Calculated properties

Compound; Symmetry; Case; Functional; Calculated largest eigenvalue gap in the neighborhood of the Fermi level [eV]; Calculated energy gap between occupied and unoccupied states [eV]; expt.
CsF2; I4/mmm, tetragonal; -; HSE06; 3.660; 3.660; -
greenockite (CdS); -; Hg on the Cd site, substituted fraction x = 1/18; evGW0@r2SCAN; 1.965; 1.965; undoped CdS (P63mc): band gap = 2.42 eV